Calculated properties

r²SCAN predicts that ScZr (space group P6̄m2) has a maximum atomic magnetic moment μ_max of 0.14 μ_B, a saturation magnetisation μ_0M_s of 0.07 T, an abs(P(E_F)) of 3 % and a min(E_non-FM) − E_FM of 4 meV per magnetic atom.
r²SCAN gives the (10-1) surface of Magnéli phase V5O9 (space group P-1) an E_surf of 1.11 J/m².
the RPA on the spins' coupling (on r²SCAN+U's orbitals) predicts that CdMnTe₂ (space group R3m) has an energy of antiparallel relative to parallel spins in the random phase approximation of -23 meV per magnetic atom and a RPA superexchange coupling across one anion of -5.8 meV.
r²SCAN predicts that Fe2Co3Si (space group P-3m1) has a shear modulus of elasticity of 122 GPa and an elastic modulus (E) of 307 GPa.
r²SCAN+rVV10 predicts that Tl₃S₂ (space group P2₁/m) has a total magnetic moment per atom of 0.00 μ_B/atom.
r²SCAN predicts that Pd₂PtCu (space group Cmmm) has a volume of 14.3 Å^3/atom.
r²SCAN predicts that Mg3MnTe4 (space group P-4m2) has a bulk elastic modulus of 38 GPa.
HSE predicts that Mg2GaSbO6 (space group R3) has a computed energy band gap of 5.06 eV.
r²SCAN predicts that Zr₆ZnO (space group P1̄) has a volume of 19.6 Å^3/atom.
r²SCAN gives NbMn₂NiP₂ (space group Pmc2₁) a bulk elastic modulus of 150 GPa.
HSE predicts that AlGeTe (space group R3̄m) has a computed E_g (direct) of 1.14 eV and a computed E_g^SOC of 1.08 eV.
r²SCAN predicts that a (010) slab of ZrGe₂ (space group Cmcm) has an E_surf of 1.36 J/m².
r²SCAN predicts that PuRh₃B₂ (space group P6/mmm) has a ρ_calc of 12.05 g/cm3, an energy above the lowest-energy combination of other phases of -65 meV atom⁻¹, an atomisation energy per atom of 6.02 eV atom⁻¹ and a DOS at the Fermi level of 0.43 per eV per atom.
r²SCAN predicts that KMgBO₃ (space group P2₁3) has a shear modulus of elasticity of 26 GPa and an elastic modulus (E) of 69 GPa.
r²SCAN predicts that Li₈TiO₆ (space group R3̄) has an enthalpy of formation of -2.33 eV atom⁻¹.
r²SCAN gives alpha-ThC₂ a total magnetic moment per atom of 0.00 μ_B/atom.
HSE gives LaYO₃ (space group Ibca) a computed energy band gap of 5.24 eV.
r²SCAN predicts that Sr₂SnS₄ (space group Ama2) has a shear modulus of elasticity of 17 GPa and an elastic modulus (E) of 45 GPa.
r²SCAN gives Li3Ba3Cu4N4 (space group Immm) a ρ_calc of 4.66 g/cm3, an energy above the lowest-energy combination of other phases of 66 meV atom⁻¹ and an atomisation energy per atom of 3.63 eV atom⁻¹.
HSE06 with spin-orbit coupling predicts that Al₂BiSb (space group I4̄2d) has a computed energy band gap of 0.71 eV.
r²SCAN predicts that a (100) slab of RhCu₈ (space group I4/mmm) has an E_surf of 1.83 J/m².
r²SCAN+rVV10 gives MgCN₂ (space group R3̄m) a volume of 10.8 Å^3/atom.
r²SCAN+DMFT at 600 K with a fixed double counting predicts that ZrTi₂N (space group C2/m) (double counting: fixed, bands: r2scan, kelvin: 600) has a magnetic-ion character at the poorer band edge in DMFT, set to 0 if gapless or if a wide band determines the gap of 0.00 %.
r²SCAN gives the (110) surface of Na2BaSiS4 (space group I-42m) an E_surf of 0.42 J/m².
HSE gives LiSbS₂ (space group C2/c) a computed energy band gap of 0.89 eV.
r²SCAN gives IrGa2 (space group Cmcm) a volume of 15.3 Å^3/atom. When IrGa2 (Cmcm) is measured, the volume is 15.32 Å³/atom (diffraction).
r²SCAN predicts that 24R-SiC has a total magnetic moment per atom of 0.00 μ_B/atom.
r²SCAN predicts that the (100) surface of Tl2HgSiSe4 (space group I-42m) has an E_surf of 0.17 J/m².
HSE predicts that AgGa₅S₈ (space group P4̄2m) has a volume of 22.2 Å^3/atom.
AFQMC on cohesion (with the RPA's size correction) gives Sr₄GeBr₄ (space group C2/m) an AFQMC cohesive energy of 3.641 eV atom⁻¹ and a relative correlation contribution to the cohesive energy of 28 %.
r²SCAN+U gives GeVF₅ (space group C2/c) a ρ_calc of 3.68 g/cm3 and an energy above the lowest-energy combination of other phases of 35 meV atom⁻¹.
r²SCAN gives CuPN2 (space group I-42d) an enthalpy of formation of -0.27 eV atom⁻¹.